Formula & Space group & System & Functional & Remark & Result & measured \\
\hline
Ba3HfSn2O9 & P4/mmm & - & SevenNet-0+D3(BJ) (machine-learned potential) & - & volume per atom 14.5 A^3/atom & - \\
intermetallic PdAu2In3 & R3m & +1.5% biaxial strain in the (0001) plane, other dimensions held & DFT (PBE) & doubtful & total energy per atom referenced to zero strain 4.777 meV/atom & - \\
orthorhombic MgGeN2 & Pna2_1 & -0.75% biaxial strain in the (001) plane & HSE06@PBE & - & calculated direct band gap 4.009 eV & MgGeN2 (Pna21): band gap 4.28 eV (film, optical transmittance) \\
MnCsBO3 & P2_13 & - & r2SCAN meta-GGA & - & calculated Eg sampled on the k-grid (possibly larger than the full-zone gap, set to 0 when less than 0.1 eV) 2.77 eV & - \\